{"formula": "SnBiTe3", "sg": "P-31m", "xc": "r2SCAN+rVV10", "lattice constant a [Å]": 7.512, "lattice constant c [Å]": 7.424, "density [g/cm³]": 6.503, "mean distance to the nearest neighbour [Å]": 2.847, "mean distance from Sn to its 4 nearest neighbours [Å]": 2.762}
{"formula": "ZrTiAs2", "sg": "#160", "case": "As_Zr[0], 28 atoms/cell", "xc": "GAM", "density of states within about 0.4 eV of the Fermi level [states/eV per atom]": 0.364}
{"formula": "(100)-oriented Ru3Co3Ni2Al4 surface", "sg": "#10", "case": "d_slab = 6.1 Å", "xc": "r2SCAN meta-GGA", "remark": "doubtful", "work function [eV]": 4.86}
{"formula": "Hf2TiSe6", "sg": "#162", "xc": "rVV10", "bulk modulus [GPa]": 36}
{"formula": "La2Pd6Al", "sg": "#166", "xc": "MACE-MPA-0 (machine-learned potential)", "volume [Å³ per atom]": 19.5}
{"formula": "W3Si5C8", "sg": "Cm", "case": "Al substituting for Si (site 5 of 5), 1 in 10", "xc": "r2SCAN meta-GGA", "density of states within about 0.4 eV of the Fermi level [states/eV per atom]": 0.178}
{"formula": "(10-10)-oriented Pt5Ni surface", "sg": "#189", "case": "d_slab = 4.1 Å", "xc": "HISS", "net magnetic moment [μB per atom]": 0.79}
{"formula": "Ge5Si3", "sg": "Pm", "case": "neutral Si-on-Ge antisite (site 5 of 5), 32-atom cell", "xc": "WC", "calculated gap between filled and empty levels [eV]": 0.195}
{"formula": "(11-20)-oriented KNaGe2As2 surface", "sg": "#156", "case": "d_slab = 3.8 Å", "xc": "DFT (PBEsol)", "surface energy [J/m²]": 0.43}
{"formula": "BaSr5Sn2Te8", "sg": "#38", "xc": "DFT (PBEsol)", "volume [Å³ per atom]": 36.0}
{"formula": "MgTaPd6", "sg": "#123", "xc": "HSE06 hybrid DFT", "density of states within about 0.4 eV of the Fermi level [states/eV per atom]": 0.269}
{"formula": "(010)-oriented Tl2PdClBr3 surface", "sg": "#38", "case": "d_slab = 10.1 Å", "xc": "HISS", "calculated smallest direct gap [eV]": 2.858}
{"formula": "(001)-oriented CaBi2O4 surface", "sg": "#12", "case": "d_slab = 6.1 Å", "xc": "HSE03", "calculated smallest direct gap [eV]": 3.479}
{"formula": "YZn2Ga2", "sg": "P4/nmm", "xc": "HSE06 hybrid DFT", "remark": "doubtful: it includes the strain energy of another functional's geometry", "formation energy [eV per atom]": -0.48}
{"formula": "(110)-oriented La2AsSe surface", "sg": "#123", "case": "d_slab = 12.1 Å", "xc": "r2SCAN+SOC", "remark": "doubtful", "density of states within about 0.2 eV of the Fermi level [states/eV per atom]": 0.327}
{"formula": "Nb4VRu3", "sg": "#65", "xc": "DFT (PBEsol)", "density of states within about 0.4 eV of the Fermi level [states/eV per atom]": 0.857, "energy of mixing from V5Ru3 and Nb5Ru3 in the Cmmm structure [meV/atom]": 13.41}
{"formula": "B1 zinc monoxide", "case": "Ca_Zn, Ca doping level: 6.25%", "xc": "HSE06 hybrid DFT", "calculated widest gap near the Fermi level [eV]": 2.756, "calculated gap between filled and empty levels [eV]": 2.756, "lab value": "undoped ZnO (P63mc): band gap 3.4 eV"}
{"formula": "TiBi2FeO6", "sg": "#146", "case": "v_Bi[0] (site 1 of 2), 30 atoms/cell", "xc": "DFT (PBEsol)", "density of states within about 0.4 eV of the Fermi level [states/eV per atom]": 0.087, "spin polarisation near the Fermi level [%]": -29.73, "net spin moment of the cell [μB]": 15, "largest spin moment on one atom [μB]": 3.820}
{"formula": "PtZn7", "sg": "#225", "xc": "HSE06 hybrid DFT", "density of states within about 0.4 eV of the Fermi level [states/eV per atom]": 0.190}
{"formula": "Pt2Cu3", "sg": "#84", "case": "Au_Pt, 1 of 12 replaced", "xc": "r2SCAN meta-GGA", "substitution energy [eV]": 0.18}
{"formula": "In6Ga2Te3Se5", "sg": "#156", "case": "v_Se[0] (site 4 of 5), 48 atoms/cell", "xc": "rVV10", "mean outward shift of the defect site's first shell of neighbours [Å]": -0.348, "largest shift of a host atom [Å]": 0.349}
{"formula": "MgMoN2", "sg": "P63/mmc", "case": "(11-20) surface, 7.2 Å film", "xc": "r2SCAN meta-GGA", "electron affinity [eV]": 3.42}
{"formula": "(010)-oriented IrSiTe surface", "sg": "#14", "case": "d_slab = 12.5 Å", "xc": "r2SCAN meta-GGA", "ionization potential [eV]": 5.11}
{"formula": "Zr3Te", "sg": "#123", "xc": "DFT (PBEsol)", "volume [Å³ per atom]": 21.7}